Simulation summary

crystal  space group  system  measured  functional  result
MgZn3O4  Amm2  -  Mg0.25Zn0.75O (alloy, wurtzite, P63mc): band gap = 3.8 eV (film, 300 K, optical absorption)  LDA  calculated E_gap 1.16 eV
HfZrSSe3  P3m1  +1.5% biaxial strain in the (0001) plane  -  PBE+D3(BJ)  lattice strain perpendicular to the (0001) planes -0.620 %
Ga2PAs  P3m1  +0.8% biaxial strain in the (0001) plane  -  MACE-MPA-0+D3(BJ) (machine-learned potential)  lowest optical phonon frequency at Γ (imaginary shown as negative) 79.20 cm⁻¹
Sr2HfSnO6  P4/mmm  -  -  PBEsol  calculated lowest direct band-gap energy E_dir 3.042 eV
zinc-blende AlP  F-43m  -  -  PBEsol  energy difference ΔE with respect to the wurtzite phase -3.09 meV atom⁻¹
fluorite-type LaH2  -  -  Debye temperature = 348 K (calorimetric, low-temperature heat capacity)  PBEsol  elastic modulus C44 47.84 GPa; Hill-averaged Poisson ratio 0.290; polycrystalline longitudinal sound velocity 4.544 km s⁻¹; polycrystalline transverse sound velocity 2.470 km s⁻¹; Θ_D (elastic) 335.9 K
alpha-PbO  P4/nmm  -1.5% biaxial strain in the (001) plane  unstrained PbO (P4/nmm): volume = 19.83 Å³/atom (295 K, diffraction)  PET-OMat-S+D3(BJ) (machine-learned potential)  average volume per atom 19.8 Å³ per atom
Ba2YNbO6  Fm-3m  -0.75% uniaxial strain along [111]  unstrained Ba2YNbO6 (Fm-3m): volume = 14.99 Å³/atom (diffraction)  PET-OMat-S+D3(BJ) (machine-learned potential)  average volume per atom 15.3 Å³ per atom
HfTiZr2O8  P-42m  +1.5% uniaxial strain along [001]  -  PBE  strain energy 1.906 meV atom⁻¹; σ_uniaxial (tensile > 0) 3.631 GPa
fluorite TiO2  -  -  TiO2 (phase not stated): band gap = 3.0 eV (298 K)  HSE06  calculated E_gap 2.50 eV
TiSnS4  -  sheet, +1.2% biaxial strain in its plane  -  r²SCAN  calculated E_gap 0.41 eV
Sc2AlBN4  P3m1  at 8 GPa  -  r²SCAN  calculated E_gap 2.64 eV
Zn4HfSiO8  I-4  -  -  MACE-MPA-0 (machine-learned potential)  compression modulus 103 GPa
TiPS4  -  sheet  -  LDA  calculated E_gap 0.00 eV
Gd2TiAlO6  Fm-3m  -  -  SevenNet-l3i5 (machine-learned potential)  average volume per atom 11.1 Å³ per atom
CoFe  Imma  -  CoFe (ordered CsCl type, Pm-3m): saturation moment per atom = 2.5 μB (298 K, atomically ordered, approximate value)  PBE  net magnetic moment μ 1.87 μ_B/atom